First-principles data

Task: estimate the PET-MAD-S 1.6 (machine-learned potential) result for sulfur (S) (space group P3₂21, #154) (remark: doubtful: it relaxed to a cell whose proportions differ from the given one's by over 8%).
Answer: cell volume per atom 27.7 Å³ per atom
As measured, S (Fddd) has a volume of 25.32 Å³/atom (diffraction).

Q: What does PBEsol give for In₆P₄SbAs (space group C2, #5) (shear strain of +3.6% between the [100] and [010] directions)?
A: The calculated electronic band gap is 0.00 eV.